Computed values

As measured, VLaO4 (P21/c) has b = 7.276, c = 6.724 Å (monoclinic monazite, 300 K, P21/n setting, powder XRD, on the paper's own axes).
Q: What does PBE+D3 give for monoclinic VLaO$_4$ (P2$_1$/c)?
A: The lattice parameter a is 6.716 Å, the b lattice parameter is 7.285 Å, the c-axis lattice parameter is 8.392 Å and the unit-cell angle β is 125.73 °.

In the lab, CsPbCl3 (Pm-3m) shows a bulk modulus of 20.5 GPa (cubic perovskite, 323 K, adiabatic, from single-crystal constants, pulse ultrasonic elastic constants).
Task: estimate the rVV10 result for cubic CsPbCl3 (Pm-3m).
Answer: incompressibility 26 GPa

Task: estimate the revPBE+D3 result for AlGdO$_3$ perovskite (remark: in its own antiferromagnetic order).
Answer: magnetic moment per atom 0.0 μB per atom

Q: What does r2SCAN, corrected for spin-orbit coupling give for α-PbAlO$_4$B?
A: The E$_f$ is -2.5 eV/atom.

Task: estimate the GGA-PBE result for monoclinic Cr$_2$K$_3$P$_3$S$_{12}$ (P2$_1$/c) (remark: it relaxed far from the starting structure).
Answer: local spin moment on Cr 2.61 μB

Q: What does G0W0 and the Bethe-Salpeter equation, for the lowest exciton, which may be dark or indirect give for antifluorite K$_2$Se (Fm-3m) (r2SCAN+rVV10 optimized structure) (remark: estimated for the indirect exciton, with the direct one at 3.62 eV)?
A: The computed optical gap is 3.54 eV.

When Al2O3 (R-3c) is measured, the cohesive energy is 6.38 eV per atom (rhombohedral, atomization enthalpy at 298 K, thermochemical cycle).
Q: What does r2SCAN meta-GGA give for sapphire (Al$_2$O$_3$)?
A: The cohesion energy is 6.45 eV/atom.

Q: What does r2SCAN+D3 give for CuFeS2 (I-42d) (remark: D3 may have made this false; the highest of several in any direction; with PBEsol+U's ε∞)?
A: The Γ-point LO phonon wavenumber is 393 cm^-1.